At the LDA level, In5AlN6 in P31m shows a V/N of 14.2 Å³/atom.
According to PBE, ordered Cd0.5Zn0.5O in P3m1 has a V/N of 14.5 Å³/atom.
According to PBEsol+D3, PbZnI4 in P3m1 has a V/N of 34.5 Å³/atom.
According to LDA, Ni has a V/N of 10.0 Å³/atom. In the lab, it shows a volume of 10.94 Å³/atom (293 K, diffraction).
At the GFN1-xTB (tight binding) level, ordered AlP0.25Sb0.25As0.5 in I-4 shows a V/N of 22.3 Å³/atom.
According to PET-OMat-S (machine-learned potential), TaCoAl2 in P4/mmm has a V/N of 14.5 Å³/atom.
According to PBE, MoWO5 in I4mm (at 15 GPa) has a V/N of 15.7 Å³/atom.
At the PET-OMat-S (machine-learned potential) level, ordered Ga0.25Al0.75As0.75Sb0.25 in Ima2 shows a V/N of 25.2 Å³/atom.
According to PBEsol, KCrS2 in R-3m (under biaxial strain of -1.2% in the (0001) plane) has a V/N of 19.3 Å³/atom. Experimentally, unstrained KCrS2 (R-3m) has a volume of 19.99 Å³/atom (diffraction).
At the PET-OMat-S (machine-learned potential) level, In3Ga in Cmmm shows a V/N of 25.4 Å³/atom.
According to GFN1-xTB (tight binding), RuCo2NiSi8 in Pmmm has a V/N of 14.6 Å³/atom.
At the PBE level, Cs2RbI3 in I4/mmm shows a V/N of 58.1 Å³/atom.
According to vdW-DF2, Re2S3Se in Pm has a V/N of 20.7 Å³/atom.
According to SevenNet-0 (machine-learned potential), Mg3In2GeO8 in Cm has a V/N of 12.1 Å³/atom.
According to BKS (force field), SiO2 in P6222 has a V/N of 13.8 Å³/atom. Measurements on SiO2 (P6222) find a volume of 13.23 Å³/atom (diffraction).
At the r2SCAN level, AgInBi in Imm2 (-2% strain applied along the [010] axis) shows a V/N of 25.0 Å³/atom.